Task: estimate the EAM (force field) result for WCu (R-3m).
Answer: atomic volume 15.1 Å3/atom

Task: estimate the rigid-ion Morse (force field) result for GeSiO4 (I41md) (+1.5% uniaxial strain along [001]).
Answer: atomic volume 8.9 Å3/atom

Q: What does GGA-PBE give for Li2InAl (Fm-3m)?
A: The atomic volume is 17.5 Å3/atom.

Q: What does r²SCAN give for ordered Mg0.5Hg0.5O (P3m1, trigonal)?
A: The atomic volume is 14.4 Å3/atom.

Q: What does GGA-PBE give for SrPbSn2O6 (Amm2, orthorhombic) (-1.5% uniaxial strain along [010])?
A: The atomic volume is 13.9 Å3/atom.

Task: estimate the GGA-PBE result for ordered Hf0.25Zr0.75N (Cmmm, orthorhombic).
Answer: atomic volume 12.0 Å3/atom

Q: What does LDA give for SnGe2SiO8 (Imm2) (at 4 GPa)?
A: The atomic volume is 9.3 Å3/atom.

Q: What does r²SCAN give for NbTi3Si2Ge2 (Pmm2) (-0.8% biaxial strain in the (001) plane)?
A: The atomic volume is 15.6 Å3/atom.

Experiment gives Ta (P-421m) a volume of 18.41 Å³/atom (diffraction).
Task: estimate the EAM (force field) result for hcp Ta (P63/mmc) (remark: doubtful: it relaxed to a cell whose proportions differ from the given one's by over 8%).
Answer: atomic volume 18.6 Å3/atom

As measured, SnTe (Fm-3m) has a volume of 31.55 Å³/atom (diffraction).
Q: What does GGA-PBEsol give for β-stannous telluride?
A: The atomic volume is 30.9 Å3/atom.

Experiment gives unstrained SrTiO3 (I4/mcm) a volume of 11.84 Å³/atom (diffraction).
Q: What does PBEsol+U give for tetragonal SrTiO3 (I4/mcm) (-1% uniaxial strain along [001])?
A: The atomic volume is 12.1 Å3/atom.

Q: What does LDA give for ScSiGeNbO8 (I-4m2, tetragonal)?
A: The atomic volume is 10.5 Å3/atom.

Task: estimate the GGA-PBEsol result for Ta3Cr3N4 (P4mm, tetragonal) (remark: doubtful).
Answer: atomic volume 10.4 Å3/atom

Q: What does GGA-PBEsol give for PtCuAl (I4mm) (at 9 GPa)?
A: The atomic volume is 12.8 Å3/atom.

Q: What does PET-OMat-S (machine-learned potential) give for TaMoC2 (R-3m, rhombohedral) (+2.4% biaxial strain in the (10-10) plane)?
A: The atomic volume is 11.1 Å3/atom.

Task: estimate the GGA-PBE result for Ga3AlN3Sb (P3m1).
Answer: atomic volume 15.5 Å3/atom

Task: estimate the PET-OMat-S (machine-learned potential) result for TaRuIrCo (Pmmm).
Answer: atomic volume 14.0 Å3/atom

Task: estimate the GGA-PBEsol result for ZrNbN2 (Fd-3m).
Answer: atomic volume 11.1 Å3/atom

Experiment gives unstrained Ba2CaWO6 (I4/m) a volume of 14.81 Å³/atom (diffraction).
Q: What does PET-MAD-S 1.6 (machine-learned potential) give for cubic barium calcium tungsten oxide (+0.8% biaxial strain in the (001) plane)?
A: The atomic volume is 15.0 Å3/atom.

Q: What does GGA-PBEsol give for ScBAs2 (Amm2, orthorhombic)?
A: The atomic volume is 17.4 Å3/atom.

Q: What does GGA-PBE give for Ge2InSbTe5 (Cm)?
A: The atomic volume is 32.6 Å3/atom.

Task: estimate the GGA-PBE result for CrNiP8 (P-31c, trigonal).
Answer: atomic volume 14.1 Å3/atom

Q: What does GGA-PBEsol give for PdNi2 (Immm, orthorhombic)?
A: The atomic volume is 11.9 Å3/atom.

Q: What does rigid-ion Morse (force field) give for ZnSc2SiO6 (I4/m, tetragonal) (at 2 GPa)?
A: The atomic volume is 10.2 Å3/atom.